Calculated properties

When Cd₂OTe (#122) is calculated with r²SCAN, the volume is 24.0 Å^3/atom. When PbZnSbF (P4/nmm) is calculated with GGA-PBEsol, the mean density of states in a window of roughly ±0.4 eV centred on EF is 0.187 states/eV per atom. When HfW₂N (#129) is calculated with HSEsol, the volume is 13.6 Å^3/atom. We ran GGA-PBEsol on TaNbFe2Ni4 (Pmma) (2 + 2 superlattice) and found that its computed bandgap is 0.00 eV. When CrFeIrPt (#25) (2 + 2 superlattice) is calculated with r²SCAN (remark: not the ground state), the mean density of states in a window of roughly ±0.4 eV centred on EF is 0.866 states/eV per atom, the spin polarization near the Fermi level is 18.71 % and the max. atomic spin moment ms is 3.384 Bohr magnetons. When HfTiZnN (P2/c) (2 + 2 superlattice) is calculated with MS0, the mean density of states in a window of roughly ±0.4 eV centred on EF is 0.449 states/eV per atom. We ran GGA-PBEsol on Ta₃Ti₃Ge₂ (#155) (1 + 1 superlattice) and found that its computed bandgap is 0.00 eV. When TiMnV₄Mo₂ (#47) (1 + 1 superlattice) is calculated with r²SCAN, the mean density of states in a window of roughly ±0.4 eV centred on EF is 1.048 states/eV per atom. We ran HSE06 on ordered ZnS₀.₅Te₀.₅ (#122) and found that its volume is 24.1 Å^3/atom. We ran GGA-PBEsol on Ca₂MgBeSb₂H₂ (#156) (3 + 3 superlattice) and found that its volume is 19.1 Å^3/atom. We ran HSE06 on Mg2SeS (Pca21) (2 + 2 superlattice) and found that its crystal density is 2.721 g/cc, its average distance from each atom to its closest neighbor is 2.482 Å, its lattice parameter along the a axis is 7.130 Å, its unit-cell parameter b is 8.266 Å, its c-axis length is 6.612 Å and its Se–neighbour distance averaged over the 4 closest atoms is 2.567 Å. We ran mBEEF on ScCo₃B₂ (#191) and found that its mean density of states in a window of roughly ±0.4 eV centred on EF is 0.531 states/eV per atom. When LaYAl₂O₆ (#123) (1 + 1 superlattice) is calculated with evGW0@r²SCAN, the reflectance (589 nm) is 10.94 %, the optical constant n at 589 nm is 1.988 and the extinction coefficient κ (λ = 589 nm) is 0.000. We ran GGA-PBEsol on Ca₂AgO₃ (#12) and found that its volume is 13.3 Å^3/atom. When USi2 (I41/amd) is measured, the formation enthalpy is -131 kJ/mol (direct-reaction calorimetry). We ran PET-OMat-S (machine-learned potential) on ThSi2-type uranium disilicide and found that its ΔHf is -0.33 eV per atom. We ran HSE06 on LiAu2 (Fd-3m) and found that its computed bandgap is 0.00 eV. We ran HSE06 on Rb2SrCaP2 (P-4m2) and found that its hole conductivity effective mass (directional harmonic mean) is 1.067 m_e. When a sheet of Te₂Se (two layers, parallel, Te over Te) is calculated with r²SCAN+rVV10 (remark: doubtful: a label or description may not fit the structure that was computed), the electron affinity χ is 5.32 eV. When TaNbFe₄Pt₂ (#123) (1 + 1 superlattice) is calculated with r²SCAN, the total magnetic moment per atom is 0.73 Bohr magnetons per atom. When V₂CoIrNi₂Si₆ (#7) (2 + 2 superlattice) is calculated with GGA-PBEsol, the ΔHf is -0.50 eV per atom. We ran HSE06 on Cu2AlInBr8 (C2) (2 + 2 superlattice) and found that its computed bandgap is 3.11 eV. We ran mBEEF on Ca₂Sn₂AsP (#99) and found that its mean density of states in a window of roughly ±0.4 eV centred on EF is 0.218 states/eV per atom. When TaVIr₂ (#123) (2 + 2 superlattice) is calculated with GGA-PBEsol, the ΔHf is -0.52 eV per atom. When Ca₂Rh₂SiGeN₂ (#11) (2 + 2 superlattice) is calculated with PET-OMat-S (machine-learned potential), the GH is 48.51 GPa, the isotropic Young's modulus in the Voigt–Reuss–Hill (VRH) scheme is 126.9 GPa, the VRH Poisson's ratio is 0.308, the longitudinal sound velocity vl (polycrystalline) is 5.782 km/s, the S-wave velocity of the polycrystalline material is 3.044 km/s and the elastic Debye temperature θD is 398.5 K. We ran r²SCAN on CoIn₂ (#140) (remark: doubtful) and found that its bulk modulus K is 101 GPa. In the lab, SiC (R3m) shows a volume of 10.33 Å³/atom (diffraction). When 4H-silicon carbide (#186) is calculated with SCAN+rVV10, the volume is 10.3 Å^3/atom. In experiments on Nb3Si (Pm-3m), the volume is 18.79 Å³/atom (diffraction). When Nb₃Si (#59) is calculated with PET-MAD-S 1.6 (machine-learned potential), the volume is 17.0 Å^3/atom. We ran HSE06 on Ba₂CuZn₄Ge₃ (#115) and found that its computed bandgap is 0.00 eV. We ran GGA-PBEsol on Nb₂MoCu (#123) and found that its volume is 15.5 Å^3/atom. When TiNi₂Ge₂ (#139) is calculated with r²SCAN+rVV10, the mean density of states in a window of roughly ±0.4 eV centred on EF is 0.737 states/eV per atom. We ran HLE17 on TiAlB₄ (#191) (2 + 2 superlattice) and found that its mean density of states in a window of roughly ±0.4 eV centred on EF is 0.231 states/eV per atom. When Ir₃Ni₂ (#166) is calculated with MS0 (remark: doubtful: it includes the strain energy of another functional's geometry), the ΔHf is -0.01 eV per atom.